DFT results

Task: estimate the hybrid DFT (HSE06) result for a neutral sulfur antisite on the selenium site in ReSSe in I4̄m2, No. 119 (24-atom cell).
Answer: calculated widest DOS gap near the Fermi level E_F 1.050 eV and calculated E_LUMO − E_HOMO 1.050 eV
As measured, undoped ReSSe (alloy, P-1) has an optical gap of 1.39 eV (exciton peak in optical absorption).

Q: What does hybrid DFT (HSE06) give for substitutional tin on the thallium site (10-fold site) in Sr₅Tl₃ in Fmmm, No. 69 (1 in 12)?
A: The DOS within ~0.4 eV of E_F is 0.808 states/eV per atom.

Q: What does HSE12 give for CsKNa₂Te₂(101̄0) in P3̄m1, No. 164 (18.5 Å film)?
A: The calculated min. direct gap is 2.226 eV.

Q: What does DFT (PBEsol) give for Al₁₂Si(001) in Im3̄, No. 204 (3.8 Å film)?
A: The E_vac − E_F is 4.0 eV.

Task: estimate the DFT (LDA) result for AgIn₄(100) in I4/m, No. 87 (10.3 Å film) (remark: doubtful).
Answer: DOS within ~0.2 eV of E_F 0.376 states/eV per atom

Task: estimate the DFT (r2SCAN) result for the (100) surface of V7Pt in I4/mmm (6.3 Å film).
Answer: DOS within ~0.2 eV of E_F 1.305 states/eV per atom

Q: What does hybrid DFT (HSE06) give for V₂WCr₃(100) in Cmmm, No. 65 (8.3 Å film) (remark: doubtful: it includes the strain energy of another functional's geometry)?
A: The γ_surf is 3.5 J m⁻².

Task: estimate the DFT (LDA) result for stannite Ag₂CdGeSe₄(100) in I4̄2m, No. 121 (8.8 Å film).
Answer: calculated VBM–CBM gap 0.5 eV

Task: estimate the DFT (PBEsol) result for TiSb₂P₂ in Amm2, No. 38 (remark: doubtful: the cell and its end members may not have kept one structure).
Answer: formation energy referenced to the Cmmm phases of TiP₄ and TiSb₄ 34.65 meV/atom

Q: What does DFT (PBEsol) give for S substituting for O (site 4 of 6) in Ca2AgTeO6 in P1 (1 in 18) (remark: doubtful)?
A: The ΔE_sub is 2.3 eV.

Q: What does MACE-MPA-0 (machine-learned potential) give for Fe₄Ni₅ in I4/mmm, No. 139?
A: The Voigt–Reuss–Hill shear modulus is 77.75 GPa, the aggregate Young's modulus Y (VRH) is 204.0 GPa, the elastic constant C11 is 302.1 GPa, the elastic constant C12 is 85.13 GPa, the elastic constant C13 is 154.7 GPa and the elastic constant C33 is 235.4 GPa.

Q: What does PET-OMat-S (machine-learned potential) give for Pb4Sn4Se2Te3S3 in Pm?
A: The enthalpy of formation is -0.4 eV atom⁻¹.